When C2HBr5 in Pnma (at 1.5 GPa) is calculated with r²SCAN+D3(BJ), the a is 10.32 Å, the unit-cell edge length b is 10.95 Å, the c-axis lattice parameter is 6.411 Å, the volumetric mass density is 3.893 g cm⁻³, the average nearest-neighbor distance is 1.674 Å and the mean first-shell distance ⟨R⟩ for the Br site is 1.940 Å.

When AlClS in R3m, rhombohedral is calculated with HSE06+D3, the a is 3.625 Å, the c-axis lattice parameter is 18.83 Å, the volumetric mass density is 2.197 g cm⁻³ and the average nearest-neighbor distance is 2.150 Å. In experiments on AlClS (orthorhombic), the density is 1.87 g/cm³.

When AgCuGa3Ni3 in Pmm2, orthorhombic is calculated with r2SCAN, the a is 2.734 Å, the unit-cell edge length b is 7.364 Å, the c-axis lattice parameter is 5.163 Å, the volumetric mass density is 8.890 g cm⁻³, the average nearest-neighbor distance is 2.456 Å and the minimum first-shell distance around Ga is 2.432 Å.

We ran r2SCAN on CaO8P2Si in C2/c, monoclinic (-1.2% uniaxial strain along [001]) and found that its a is 15.47 Å, its unit-cell edge length b is 4.979 Å, its c-axis lattice parameter is 7.603 Å, its volumetric mass density is 3.266 g cm⁻³, its average nearest-neighbor distance is 1.616 Å and its minimum first-shell distance around P is 1.501 Å.

We ran PBEsol on Sb2U in P4/nmm, tetragonal (+1.5% uniaxial strain along [110]) and found that its a is 4.283 Å, its c-axis lattice parameter is 8.475 Å, its volumetric mass density is 10.29 g cm⁻³, its average nearest-neighbor distance is 3.043 Å, its minimum first-shell distance around U is 3.063 Å and its distance from uranium to the furthest atom in its first coordination sphere is 3.214 Å. In experiments on unstrained Sb2U (Cu2Sb type, P4/nmm), a = 4.272, c = 8.741 Å. In experiments on unstrained Sb2U (tetragonal, P4/nmm), the density is 10.04 g/cm³.

When Mn2S3 in R-3c (at 4.5 GPa) is calculated with PBEsol, the a is 5.622 Å, the c-axis lattice parameter is 15.21 Å, the volumetric mass density is 4.931 g cm⁻³, the average nearest-neighbor distance is 2.236 Å, the minimum first-shell distance around S is 2.236 Å and the distance from sulfur to the furthest atom in its first coordination sphere is 2.280 Å.

When C7H3ClN2O2 in P-1, triclinic (+1.5% biaxial strain in the (001) plane) is calculated with HSE06+D3, the a is 7.297 Å, the unit-cell edge length b is 7.843 Å, the c-axis lattice parameter is 7.714 Å, the volumetric mass density is 1.561 g cm⁻³, the average nearest-neighbor distance is 1.222 Å and the minimum first-shell distance around H is 1.081 Å. As measured, C7H3ClN2O2 (P-1) has a = 7.226, b = 7.761, c = 7.797 Å (single crystal, 294 K, single-crystal X-ray diffraction, on the paper's own axes).

We ran r2SCAN on Sc3Si4Zn4 in Immm, orthorhombic and found that its a is 3.969 Å, its unit-cell edge length b is 6.547 Å, its c-axis lattice parameter is 13.77 Å, its volumetric mass density is 4.720 g cm⁻³, its average nearest-neighbor distance is 2.530 Å and its minimum first-shell distance around Zn is 2.381 Å.

We ran HSE06 on AlLu3O6 in Cmc2_1, orthorhombic (+1.2% biaxial strain in the (100) plane) and found that its a is 8.631 Å, its unit-cell edge length b is 11.00 Å, its c-axis lattice parameter is 5.349 Å, its volumetric mass density is 8.470 g cm⁻³, its average nearest-neighbor distance is 1.977 Å and its minimum first-shell distance around Lu is 2.164 Å.

When C7H5IO2 in P21 (at 1.5 GPa) is calculated with r²SCAN+D3(BJ), the a is 3.849 Å, the unit-cell edge length b is 5.766 Å, the c-axis lattice parameter is 14.46 Å, the volumetric mass density is 2.566 g cm⁻³, the average nearest-neighbor distance is 1.199 Å and the minimum first-shell distance around H is 1.007 Å.

We ran r²SCAN+D3(BJ) on Cl8Ge3 in F-43c, cubic (at 4 GPa) and found that its a is 16.20 Å, its volumetric mass density is 3.134 g cm⁻³, its average nearest-neighbor distance is 2.120 Å, its minimum first-shell distance around Ge is 2.092 Å, its distance from germanium to the furthest atom in its first coordination sphere is 2.376 Å and its relative volume change is -18.92 %.

We ran rVV10 on CH7Ga3O in P-1, triclinic and found that its a is 6.465 Å, its unit-cell edge length b is 6.816 Å, its c-axis lattice parameter is 8.597 Å, its volumetric mass density is 2.335 g cm⁻³, its average nearest-neighbor distance is 1.506 Å and its minimum first-shell distance around Ga is 1.553 Å.

When Ga2GeN in P6_3/mmc, hexagonal is calculated with r2SCAN, the a is 3.166 Å, the c-axis lattice parameter is 12.78 Å, the volumetric mass density is 6.767 g cm⁻³, the average nearest-neighbor distance is 2.317 Å, the minimum first-shell distance around N is 2.188 Å and the distance from nitrogen to the furthest atom in its first coordination sphere is 2.188 Å.

We ran r2SCAN on ordered Ge0.5Si0.5O2 in I4_1md, tetragonal (+3% biaxial strain in the (001) plane) and found that its a is 6.263 Å, its c-axis lattice parameter is 5.462 Å, its volumetric mass density is 5.106 g cm⁻³, its average nearest-neighbor distance is 1.777 Å, its minimum first-shell distance around Si is 1.755 Å and its distance from silicon to the furthest atom in its first coordination sphere is 1.939 Å.

We ran r2SCAN on O9Sr3Ta2Ti in P-3m1, trigonal and found that its a is 5.649 Å, its c-axis lattice parameter is 6.925 Å, its volumetric mass density is 7.085 g cm⁻³ and its average nearest-neighbor distance is 2.152 Å.

We ran HSE06 on CaGeO5Ti in C2/c, monoclinic and found that its a is 6.703 Å, its unit-cell edge length b is 8.876 Å, its c-axis lattice parameter is 7.149 Å, its volumetric mass density is 4.112 g cm⁻³, its average nearest-neighbor distance is 1.849 Å and its angle β between the conventional lattice vectors a and c is 114.0 degrees.

When ordered CaAuGa1.5Al0.5 in Cm, monoclinic is calculated with r2SCAN, the a is 10.33 Å, the unit-cell edge length b is 4.465 Å, the c-axis lattice parameter is 6.804 Å, the volumetric mass density is 7.519 g cm⁻³, the average nearest-neighbor distance is 2.730 Å and the angle β between the conventional lattice vectors a and c is 90.40 degrees.

When B6Mn5 in Cmmm, orthorhombic (spins ferromagnetic) is calculated with r2SCAN, the a is 2.943 Å, the unit-cell edge length b is 20.53 Å, the c-axis lattice parameter is 2.989 Å, the volumetric mass density is 6.242 g cm⁻³ and the average nearest-neighbor distance is 1.953 Å.

We ran r2SCAN on Zr4GaSiC2 in P-6m2 and found that its a is 3.333 Å, its c-axis lattice parameter is 13.81 Å, its volumetric mass density is 6.081 g cm⁻³, its average nearest-neighbor distance is 2.456 Å, its minimum first-shell distance around Zr is 2.299 Å and its distance from zirconium to the furthest atom in its first coordination sphere is 2.318 Å.

We ran r2SCAN on Ba2Ir3O8 in C2/m, monoclinic (+2.4% biaxial strain in the (001) plane) and found that its a is 12.22 Å, its unit-cell edge length b is 6.627 Å, its c-axis lattice parameter is 5.376 Å, its volumetric mass density is 8.041 g cm⁻³, its average nearest-neighbor distance is 2.100 Å and its minimum first-shell distance around Ir is 1.997 Å.

When Co2Cu2Ni in C2/m, monoclinic (+1% uniaxial strain along [010]) is calculated with PBEsol, the a is 8.243 Å, the unit-cell edge length b is 2.491 Å, the c-axis lattice parameter is 6.071 Å, the volumetric mass density is 9.326 g cm⁻³, the average nearest-neighbor distance is 2.414 Å and the minimum first-shell distance around Co is 2.357 Å.

When MgPbSSe in P-6m2, hexagonal is calculated with PBEsol, the a is 3.919 Å, the c-axis lattice parameter is 13.83 Å, the volumetric mass density is 6.185 g cm⁻³, the average nearest-neighbor distance is 2.798 Å, the minimum first-shell distance around Se is 2.722 Å and the distance from selenium to the furthest atom in its first coordination sphere is 3.043 Å.

When C54 Ge2Ti in Fddd, orthorhombic is calculated with r2SCAN, the a is 5.044 Å, the unit-cell edge length b is 8.623 Å, the c-axis lattice parameter is 8.736 Å, the volumetric mass density is 6.752 g cm⁻³, the average nearest-neighbor distance is 2.618 Å and the minimum first-shell distance around Ge is 2.618 Å. Experimentally, it has a = 8.618, b = 5.037, c = 8.796 Å (powder XRD, on the paper's own axes) and a density of 6.69 g/cm³ (TiSi2 type, X-ray).

When AgAl5Ti4 in P4/mmm, tetragonal is calculated with r2SCAN, the a is 2.838 Å, the c-axis lattice parameter is 19.98 Å, the volumetric mass density is 4.481 g cm⁻³ and the average nearest-neighbor distance is 2.819 Å.

When ordered Ba0.5Sr0.5SnF6 in R-3m, rhombohedral is calculated with PBEsol, the a is 7.387 Å, the c-axis lattice parameter is 14.57 Å, the volumetric mass density is 4.995 g cm⁻³ and the average nearest-neighbor distance is 2.069 Å.

We ran r2SCAN on MoNb in Imm2, orthorhombic and found that its a is 3.217 Å, its unit-cell edge length b is 4.568 Å, its c-axis lattice parameter is 18.18 Å, its volumetric mass density is 9.391 g cm⁻³, its average nearest-neighbor distance is 2.748 Å and its minimum Mo–neighbor distance d_min is 2.693 Å.

We ran r²SCAN+D3(BJ) on Br2Cl4IrLi2 in P-1, triclinic (+1% biaxial strain in the (001) plane) and found that its a is 6.259 Å, its unit-cell edge length b is 6.346 Å, its c-axis lattice parameter is 6.677 Å, its volumetric mass density is 4.306 g cm⁻³, its average nearest-neighbor distance is 2.398 Å and its minimum first-shell distance around Br is 2.458 Å.

When TaTi2Se6 in C2/m (-1.2% biaxial strain in the (001) plane) is calculated with r²SCAN+D3(BJ), the a is 15.98 Å, the unit-cell edge length b is 3.476 Å, the c-axis lattice parameter is 7.558 Å, the volumetric mass density is 6.235 g cm⁻³, the average nearest-neighbor distance is 2.549 Å and the minimum first-shell distance around Ti is 2.526 Å.

We ran r2SCAN on Au5In4Ni in C2/m, monoclinic and found that its a is 18.78 Å, its unit-cell edge length b is 4.030 Å, its c-axis lattice parameter is 5.457 Å, its volumetric mass density is 12.24 g cm⁻³, its average nearest-neighbor distance is 2.689 Å and its angle β between the conventional lattice vectors a and c is 99.25 degrees.

When Co3Rh in P-6m2, hexagonal is calculated with PBEsol, the a is 2.554 Å, the c-axis lattice parameter is 8.074 Å, the volumetric mass density is 10.19 g cm⁻³ and the average nearest-neighbor distance is 2.460 Å.

We ran r2SCAN on AgAu3Pd20 in I4/mmm, tetragonal (+1.6% uniaxial strain along [110]) and found that its a is 5.586 Å, its c-axis lattice parameter is 23.63 Å, its volumetric mass density is 12.74 g cm⁻³, its average nearest-neighbor distance is 2.749 Å, its minimum first-shell distance around Ag is 2.793 Å and its distance from silver to the furthest atom in its first coordination sphere is 2.864 Å.

We ran HSE06 on K2MnGeF6 in R-3 and found that its a is 6.108 Å, its c-axis lattice parameter is 14.73 Å, its volumetric mass density is 3.346 g cm⁻³, its average nearest-neighbor distance is 2.251 Å, its minimum first-shell distance around F is 2.120 Å and its distance from fluorine to the furthest atom in its first coordination sphere is 2.229 Å.